Calculated properties

Task: estimate the rev-vdW-DF2 result for manganese germanium diphosphide chalcopyrite.
Answer: lattice constant a 5.515 Å and lattice constant c 10.512 Å

Task: estimate the optB86b-vdW result for orthorhombic IrV.
Answer: volume 14 Å³ per atom
When it is measured, the volume is 13.67 Å³/atom (diffraction).

Task: estimate the PBE0 result for zinc-blende GaAs (space group F-43m).
Answer: elastic constant C33 119 GPa, elastic constant C44 60.9 GPa and elastic constant C66 60.9 GPa
As measured, GaAs (F-43m) has a C44 of 59.4 GPa (at room temperature, on a single crystal).

Task: estimate the rVV10 result for AlBO4Pb (space group Pnma, orthorhombic).
Answer: bulk modulus 86 GPa

Q: What does vdW-DF-cx give for Ni2TiSn (space group Fm-3m)?
A: The energy of formation is -0.5 eV per atom.
As measured, Ni2TiSn (Fm-3m) has a formation enthalpy of -187 kJ/mol, or -0.485 eV/atom (298 K, direct reaction calorimetry).

Q: What does r2SCAN0 give for gadolinium lithium fluoride (LiGdF4) (space group I4_1/a, tetragonal)?
A: The elastic constant C33 is 169 GPa, the elastic constant C44 is 40.8 GPa and the elastic constant C66 is 27.1 GPa.

Q: What does vdW-DF3-opt2 give for lithium tungsten oxide (Li2WO4) (space group R-3, rhombohedral)?
A: The lattice constant a is 14.362 Å and the lattice constant c is 9.587 Å.
Experimentally, it has a = 14.361, c = 9.602 Å (phenakite type, single crystal, X-ray diffraction).

Q: What does HSE06 give for F6GdK3 (space group P2_1/c, monoclinic)?
A: The energy of formation is -3.4 eV per atom.

Task: estimate the PBE+D3 result for Ba3MgO9Sb2 (space group P6_3/mmc, hexagonal).
Answer: lattice constant a 5.863 Å and lattice constant c 14.511 Å
In experiments on it, a = 5.844, c = 14.409 Å (diffraction).

Q: What does r2SCAN give for dipotassium tungstate (K2WO4) (space group C2/m, monoclinic)?
A: The lattice constant a is 12.376 Å, the lattice constant b is 6.090 Å, the lattice constant c is 7.535 Å and the cell angle β is 115.79 degrees.
In the lab, it shows a = 12.39, b = 6.105, c = 7.56 Å (crystal structure determination, on the paper's own axes).

Task: estimate the LDA result for Yb2Ti2O7 (space group Fd-3m).
Answer: energy of formation -3.4 eV per atom

Task: estimate the r2SCANh result for gamma-silver(I) tungstate.
Answer: energy of formation -1.4 eV per atom
As measured, Ag2WO4 (phase not stated) has a formation enthalpy of -965.71 kJ/mol.

Q: What does r2SCAN give for B2Bi4O9 (space group P2_1/c, monoclinic) (using r2SCAN+D4 cell and atomic positions) (remark: of the electrons alone, at long wavelengths)?
A: The refractive index is 2.24 and the birefringence is 0.0407.

Task: estimate the optB86b-vdW result for zero-dimensional perovskite tetracesium lead hexabromide (space group R-3c, rhombohedral) (remark: without LO-TO splitting).
Answer: top optical phonon 122 cm⁻¹
Experiment gives Cs4PbBr6 (R-3c) a highest zone-centre phonon of 126 cm⁻¹ (film, Raman spectroscopy).

Task: estimate the BEEF-vdW result for CsO8Te3Y (space group R-3, rhombohedral).
Answer: lattice constant a 7.483 Å and lattice constant c 29.732 Å
When it is measured, a = 7.377, c = 28.933 Å (298 K, diffraction).

Task: estimate the HSE06, corrected for spin-orbit coupling result for Ag8SnSe6 (space group Pmn21) (remark: it relaxed far from the starting structure).
Answer: calculated band gap 0.7 eV
As measured, it has a band gap of 0.83 eV (optical absorption edge).

Task: estimate the RPBE result for pyrite-type platinum diantimonide (space group Pa-3, cubic).
Answer: energy of formation -0.5 eV per atom
As measured, it has a formation enthalpy of -0.5514 eV/atom (powder, high-temperature direct synthesis calorimetry).

Q: What does PBE0 give for iron pyroborate (Fe2B2O5) (space group P-1, triclinic)?
A: The calculated band gap is 4.3 eV.
In experiments on Fe2B2O5 (P-1), the band gap is 3.6 eV (absorption edge from diffuse reflectance).

Task: estimate the LC-ωPBE result for wurtzite beryllia (space group P6_3mc, hexagonal) (with r2SCAN cell and atomic positions).
Answer: calculated least direct gap 15.32 eV
Experiment gives it a band gap of 10.5 eV (300 K, average over anisotropy).

Q: What does LDA give for lutetia (Lu2O3) (space group Ia-3, cubic)?
A: The bulk modulus is 174 GPa.
When Lu2O3 (Ia-3) is measured, the bulk modulus is 139 GPa (293 K).

Q: What does PBE+D3 give for NiSO4·H2O (space group C2/c, monoclinic) (remark: D3 may have made this false)?
A: The bulk modulus is 66 GPa.
Experiment gives it a bulk modulus of 60 GPa (monoclinic kieserite type (alpha), high-pressure crystallography).

Q: What does BEEF-vdW give for bcc barium metal?
A: The bulk modulus is 9 GPa.
As measured, it has a bulk modulus of 10.5 GPa (isothermal).

Task: estimate the HSE06+D3 result for fluorite-type lutetium dihydride (space group Fm-3m, cubic).
Answer: Debye temperature 407 K
Measurements on it find a Debye temperature of 361 K.

Task: estimate the revPBE+D3 result for AlB2-type zirconium diboride.
Answer: isotropic shear modulus 254 GPa, isotropic Young's modulus 572 GPa, isotropic Poisson's ratio 0.126, elastic constant C11 606 GPa, elastic constant C12 50.8 GPa and elastic constant C13 130 GPa
Experiment gives it a shear modulus of 220 GPa (ceramic, >95% dense), a Young's modulus of 524 GPa (ceramic, 298 K, 99.4% dense, 0.5 wt% C sintering aid), a Poisson's ratio of 0.144 (AlB2 type), a C11 of 567.8 GPa (single crystal, 300 K), a C12 of 56.9 GPa (single crystal, 300 K) and a C13 of 120.5 GPa (single crystal, 300 K).